Computed values

compound; symmetry; theory; remark; formation energy per atom [eV atom⁻¹]; experiment
rhombohedral ordered Cd0.5Zn0.5Se0.5Te0.5; R3m; LDA; -; -0.48; -
monoclinic YScAu2O6; P2/m; r2SCAN; -; -1.95; -
hexagonal TaCu; P-6m2; r2SCAN; -; 0.29; -
hexagonal CdSe; P6_3/mmc; PBEsol; -; -0.44; CdSe (P63mc): formation enthalpy = -144.4 kJ/mol (298 K, third-law analysis of optical vapour pressures and published emf data)
tetragonal Ru2ZnP; P4/mmm; vdW-DF2; -; -0.04; -
trigonal Pb3Hg5S6Se2; P3m1; PET-OMat-S (machine-learned potential); -; -0.22; -
monoclinic ordered AlP0.5Sb0.5; C2/m; PBEsol; -; -0.17; -
orthorhombic V3Ru; Immm; optB88-vdW; -; -0.30; -
HfTiRuPtSb2; Cc; HSE06; -; -1.00; -
Fe3MnB2; Fmm2; optB86b-vdW; doubtful: it includes the strain energy of another functional's geometry; -0.31; -
tetragonal PdPt2Al3; P4/mmm; r2SCAN; -; -0.96; -
TaNb2Mo5; I4/mmm; r2SCAN+SOC; -; -0.13; -
monoclinic Nb6Pt3Cu2Ni; C2/m; vdW-DF2; -; -0.32; -
Pt2In2Sn; P-3m1; r2SCAN; -; -0.48; -
monoclinic ordered Hf0.5Zr0.5PtSe2Te2; Cm; HSE06+D3(BJ); -; -0.85; -
rhombohedral Cd2AlBiO6; R3; HSE06; -; -1.43; -
VTaCN; P-6m2; RPA@r2SCAN; -; -0.67; -
hexagonal Li2AgAs; P6_3/mmc; vdW-DF3-opt1; -; -0.50; -
CdSiGeO5; C2/c; LDA; doubtful: it includes the strain energy of another functional's geometry; -2.17; -
rhombohedral ordered Mg0.8Hg0.2S0.4Se0.6; R3m; PBEsol; -; -1.08; -
triclinic RbScC2S4O2; P-1; r2SCAN+D3(BJ)-ATM; doubtful: it includes the strain energy of another functional's geometry; -1.18; -
monoclinic SrCaMgS3; C2/c; r2SCAN+SOC; -; -2.14; -
tetragonal CuHg2BS4; I-4; LDA; -; -0.36; -
orthorhombic Y2Cu2Sn; Cmmm; PET-OMat-S (machine-learned potential); -; -0.50; -
tetragonal ordered NaIn0.5Al0.5S2; I-4; r2SCAN; -; -1.26; -
rhombohedral KInS2; R-3m; SOGGA; -; -0.91; -
TiW2N3; P63mc; rSCAN; doubtful: it includes the strain energy of another functional's geometry; -0.63; -
tetragonal Mg3W2N6; I4/mmm; PBEsol; -; -0.51; -
tetragonal ordered Ba0.75Sr0.25; P4/mmm; PBEsol; -; 0.00; -
trigonal ordered MoSSe0.5Te0.5; P3m1; LDA; -; -0.55; -
tetragonal ordered WNi3Mg1.5Zn0.5; I4mm; PBEsol; -; -0.10; -
rhombohedral YTiBr6; R3; r2SCAN+D3(BJ); doubtful: the run may have ended in a false, metastable or unconverged electronic or spin state; -1.97; -